According to PET-OMAD-S (machine-learned potential), GaAl3P3Sb in Pmm2 has a volume of 22.3 Å³/atom.
At the N12 level, Sc2O2S in P-3m1 (-1.5% strain applied along the [0001] axis) shows a volume of 13.0 Å³/atom. As measured, unstrained Sc2O2S (P63/mmc) has a volume of 13.43 Å³/atom (diffraction).
According to rSCAN, LuMgNO in P4/mmm (+1% biaxial strain in the (110) plane) has a volume of 12.1 Å³/atom.
At the HSE06 level, WPtCd in P4/nmm (-1.5% biaxial strain parallel to (001)) shows a volume of 16.5 Å³/atom.
According to PBEsol, InGa5N4As2 in P1 has a volume of 15.1 Å³/atom.
At the HSE06 level, MgZnAl in P-62m shows a volume of 18.1 Å³/atom.
At the HSE06 level, Ca4Ag3AuP4 in Imm2 shows a volume of 21.0 Å³/atom.
According to CHGNet 0.3.0 (machine-learned potential), ErPtBi in F-43m (+1% biaxial strain in the (001) plane) has a volume of 25.3 Å³/atom.
At the r2SCAN level, CdScGaSe2Te2 in C2 shows a volume of 32.1 Å³/atom.
At the LDA level, Na2Li2TiO4 in C2/m shows a volume of 10.5 Å³/atom.
According to MACE-MPA-0 (machine-learned potential), Cs2KCuF6 in Fm-3m has a volume of 19.0 Å³/atom.
According to HISS, HgBeZn2S2Se2 in P2 has a volume of 20.9 Å³/atom.
According to PBEsol, TaNbV2N4 in Pmm2 has a volume of 9.6 Å³/atom.
According to r2SCAN, In4GaBP6 in C222 has a volume of 22.0 Å³/atom.
According to HSE06+D3(BJ), GaTe in R-3m (-0.75% uniaxial strain along [11-20]) has a volume of 28.7 Å³/atom. Measurements on unstrained GaTe (C2/m) find a volume of 29.94 Å³/atom (diffraction).
At the MACE-MPA-0 (machine-learned potential) level, rhombohedral KNbO3 in R3m shows a volume of 13.7 Å³/atom. As measured, KNbO3 (P4mm) has a volume of 12.98 Å³/atom (diffraction).
At the LDA level, KBC in P-6m2 shows a volume of 11.2 Å³/atom.
According to r²SCAN+SOC, BaAu2In2 in I4/mmm has a volume of 26.0 Å³/atom. Measurements on BaAu2In2 (Pnma) find a volume of 25.51 Å³/atom (293 K, diffraction).
According to MACE-MPA-0 (machine-learned potential), Y3Sc5O4 in C2 has a volume of 17.4 Å³/atom.
At the r2SCAN level, Sc3TiRh2 in P4mm shows a volume of 18.5 Å³/atom.
According to PBEsol, NaSrIrH6 in F-43m has a volume of 11.2 Å³/atom.
According to PBEsol+D3(BJ), Ga2AlP3 in P3m1 (+1% biaxial strain parallel to (0001)) has a volume of 20.4 Å³/atom.
At the PET-OMat-S (machine-learned potential) level, Cr2Tl in I4/mmm shows a volume of 16.7 Å³/atom.
At the PET-MAD-S 1.6 (machine-learned potential) level, RbK2H2F in I4/mmm shows a volume of 22.2 Å³/atom.
According to HSE06, hexagonal CdTe (+1% biaxial strain parallel to (11-20)) has a volume of 35.7 Å³/atom. Experiment gives unstrained CdTe (F-43m) a volume of 34.01 Å³/atom (diffraction).
According to HSE06, Hf4N in Pm-3m (-2.25% strain applied along the [001] axis) has a volume of 18.2 Å³/atom.
According to PET-MAD-S 1.6 (machine-learned potential), HfNb3AuIn in P1 has a volume of 18.9 Å³/atom.
At the B3LYP level, CuMn2InS4 in I-42m shows a volume of 22.7 Å³/atom.
According to LAK, BaRu in P63/mmc has a volume of 31.9 Å³/atom.
According to PET-OMat-S (machine-learned potential), Heusler MnPd2In has a volume of 16.5 Å³/atom.
At the PBEsol level, Au4Ge4Bi3Sb in P3m1 shows a volume of 22.7 Å³/atom.
At the HSE06 level, Pd6CuAu2Zn3 in Cmmm shows a volume of 14.8 Å³/atom.